Computed values

| compound | space group | system | theory | remark | result | observed |
|---|---|---|---|---|---|---|
| ZrRu$_{2}$N$_{3}$ | P-3m1 | - | PBEsol | - | volume 10.1 Å³/atom | - |
| Y6ScGaN8 | P2/m | - | PET-MAD-S 1.6 (machine-learned potential) | - | bulk modulus 158 GPa | - |
| Cd$_{5}$Se$_{4}$Te | I-4m2 | - | HSE06 | - | calculated smallest direct gap 1.308 eV | CdSe0.8Te0.2 (alloy, P63mc): band gap = 1.56 eV (film, optical absorption) |
| I4MnPb | R-3m | biaxial ε∥ = -0.5%, (0001) plane | PET-OMat-S+D3(BJ) (machine-learned potential) | - | volume 36.1 Å³/atom | - |
| InGa$_{3}$Se$_{2}$S$_{2}$ | P3m1 | +3% biaxial strain in the (0001) plane | PBE+D3(BJ) | - | hole mass (harmonic mean over directions) 0.160 m_e; energy relative to the unstrained cell 13.44 meV/atom; mean in-plane stress, positive in tension 2.889 GPa | - |
| HfTiSiGe | Pmm2 | - | PET-OMAD-S (machine-learned potential) | without LO-TO splitting | highest zone-center phonon 355 cm-1 | - |
| Ba$_{4}$FeNiO$_{8}$ | Pc | +2.25% biaxial strain in the (001) plane, other dimensions held | PBE | - | mean distance to the nearest neighbour 2.056 Å; shortest distance from Fe to its first shell of neighbours 1.781 Å; longest distance from Fe to its first shell of neighbours 1.813 Å | - |
| AuMnC2O6 | R-3 | at 10 GPa | LDA | - | change in volume -8.152 % | - |
| Ta2Co21B6 | Fm-3m | - | PBE | - | density of states within about 0.4 eV of the Fermi level 1.016 states/eV per atom; spin polarisation near the Fermi level -41.24 %; largest spin moment on one atom 1.650 μB | - |
| Pt$_{8}$Ge$_{3}$Si$_{5}$ | Pm | +1% biaxial strain in the (001) plane | PBEsol | - | density of states within about 0.4 eV of the Fermi level 0.271 states/eV per atom | - |
| GaBNP | P3m1 | on the lattice of AlBNP | PBE+D3 | - | calculated band gap 0.66 eV | - |
| Pb$_{3}$C$_{2}$Ge | P3m1 | - | PET-OMAD-S (machine-learned potential) | without LO-TO splitting | highest zone-center phonon 476 cm-1 | - |
| Cs$_{2}$AgBiCl$_{6}$ | Fm-3m | on the lattice of Cs2AgInCl6 | PBEsol | - | lowest optical phonon at the zone centre (negative if imaginary) -33.67 cm⁻¹ | - |
| CuO | P63/mmc | - | LDA | doubtful: it relaxed to a cell whose proportions differ from the given one's by over 8% | volume 11.2 Å³/atom | CuO (C2/c): volume = 9.85 Å³/atom (diffraction) |
| GdNd4Ru8Pb15 | Pm | - | PBE+U | - | volume 23.9 Å³/atom | - |
| Ga$_{3}$Al$_{3}$As$_{5}$Sb | Cm | +2% biaxial strain in the (001) plane | PBE+D3(BJ) | - | calculated band gap 0.40 eV | - |
| Si$_{5}$C$_{3}$Ge$_{2}$ | I-4m2 | at 1.5 GPa | MACE-MPA-0 (machine-learned potential) | doubtful: it relaxed to a cell whose proportions differ from the given one's by over 8% | volume 13.8 Å³/atom | - |
| Hf3ZrO8 | Pmm2 | +3% biaxial strain in the (010) plane, other dimensions held | PBEsol | - | mean distance to the nearest neighbour 2.063 Å; shortest distance from Zr to its first shell of neighbours 2.057 Å; longest distance from Zr to its first shell of neighbours 2.091 Å | - |
| ZrWSn$_{2}$Se$_{4}$S$_{4}$ | C2/m | +1.5% biaxial strain in the (100) plane, other dimensions held | LDA | doubtful: the average over energy may be far from the value at the Fermi level itself, and can even change the other way | density of states within about 0.4 eV of the Fermi level 0.438 states/eV per atom | - |
| CO$_{2}$ | P6$_{2}$22 | - | HSE06@PBE | - | calculated band gap 8.50 eV | - |
| SrNi$_{2}$Ge$_{2}$ | I4/mmm | +3% uniaxial strain along [001] | LDA | - | density of states within about 0.2 eV of the Fermi level 0.645 states/eV per atom; energy relative to the unstrained cell 3.018 meV/atom; uniaxial stress, positive in tension 1.913 GPa | - |
| LiFeS$_{2}$ | C2/m | +1.5% biaxial strain in the (001) plane | PBEsol | doubtful | density of states within about 0.4 eV of the Fermi level 0.720 states/eV per atom | - |
| Ni$_{2}$Cu$_{3}$ | R-3m | - | PBEsol | - | volume 10.9 Å³/atom | - |
| GaInAsSb | R3m | - | PBE | - | lowest optical phonon at the zone centre (negative if imaginary) 40.38 cm⁻¹ | - |